Computed values

Crystal; Space group; Case; Functional; Remark; Result; expt.
SnGeSi6O16; C2/m; -; GGA-PBEsol; -; formation energy -2.42 eV atom⁻¹; -
orthorhombic silver(II) fluoride; -; -; LDA; -; V/N 13.0 Å³ per atom; volume 13.80 Å³/atom (diffraction)
In2GaP2As (010) surface; Imm2, No. 44; 12.3 Å film; r²SCAN; -; ionization energy 5.17 eV; -
LiAg2Ga; Fm-3m, No. 225; Pd-on-Ag substitution (PdAg), 1 in 16; GGA-PBEsol; -; energy of substitution -0.75 eV; -
Zn2SO; P4/mmm, No. 123; -; r²SCAN; doubtful: it includes the strain energy of another functional's geometry; energy relative to the composition-weighted average of ZnO and ZnS in their Fm-3m forms 242.1 meV per atom; -
ordered Sb2Se1.5Te1.5; C2/m, No. 12; two-dimensional (2D) nanosheet, 2 layers; HSE06@PBE; -; CBM depth below vacuum 4.46 eV; -
CaYAgGe (100) surface; C2/m, No. 12; 16.6 Å film; GGA-PBE; -; density of states within about 0.2 eV of the Fermi energy 0.630 states/eV per atom; -
Co2Cu2Al (001) surface; I4/mmm, No. 139; 14.6 Å film; GGA-PBEsol; -; "density of states within about 0.2 eV of the Fermi energy 1.163 states/eV per atom; spin polarisation in the vicinity of the Fermi level -68.93 %; largest on-site spin moment 0.864 μ_B"; -
Si3CO8; C2, No. 5; neutral H at an interstitial site (H_i), 24-atom cell; GGA-PBE; -; "net spin magnetisation per cell 1 μ_B; largest on-site spin moment 0.753 μ_B"; -
spinel zinc gallate; Fd-3m, No. 227; -; revPBE; doubtful: it includes the strain energy of another functional's geometry; formation energy -1.60 eV atom⁻¹; -
BN; -; Sn substituting for B in a sheet, 1 in 16; LDA; -; "net spin magnetisation per cell 1 μ_B; largest on-site spin moment 0.536 μ_B"; -
AuCuSn2; P-3m1; (11-20) surface, 4.2 Å film; PET-OMAD-S (machine-learned potential); -; surface energy γ 0.81 J/m²; -